Computed values

ZrCu₂Hg intermetallic in Fm-3m was studied in r2SCAN, where its formation energy equals -0.15 eV per atom.

RbVTeO6 in P1 was studied in r2SCAN, where its formation energy equals -1.83 eV per atom.

Within r2SCAN+rVV10, Cs6K2O in I4/mmm is found to have a formation energy of -0.38 eV per atom.

Experimentally, NaZnF3 (Pnma) has a formation enthalpy of -1341 kJ/mol (powder, 298 K, quantitative DTA of the reaction NaF + ZnF2). orthorhombic perovskite sodium trifluorozincate was studied in r2SCAN, where its formation energy equals -2.77 eV per atom.

Measurements on KNbO3 (orthorhombic perovskite, Amm2) find a formation enthalpy of -1336 kJ/mol, or -2.769 eV/atom (powder, 298 K, oxide melt solution calorimetry with thermochemical cycle). rhombohedral potassium metaniobate was studied in r2SCAN, where its formation energy equals -2.78 eV per atom.

GeF₃ in R-3 was studied in r2SCAN, where its formation energy equals -2.42 eV per atom.

Within r2SCAN+rVV10, NbNS in Pmmn is found to have a formation energy of -1.05 eV per atom.

Cu2Ga2Se3S in Pm was studied in HSE06, where its formation energy equals -0.64 eV per atom.

Hf3Mo3BeAs2 in P-62m was studied in r2SCAN, where its formation energy equals -0.58 eV per atom.

Within r2SCAN, YBi(BO₃)₂ in R32 is found to have a formation energy of -2.63 eV per atom.

the barium holmium copper oxide BaHoCu₂O₅ in P4/mmm was studied in r2SCAN, where its formation energy equals -2.14 eV per atom.

Within r2SCAN, Li₃PO₂S₂ in Pca2₁ is found to have a formation energy of -1.82 eV per atom.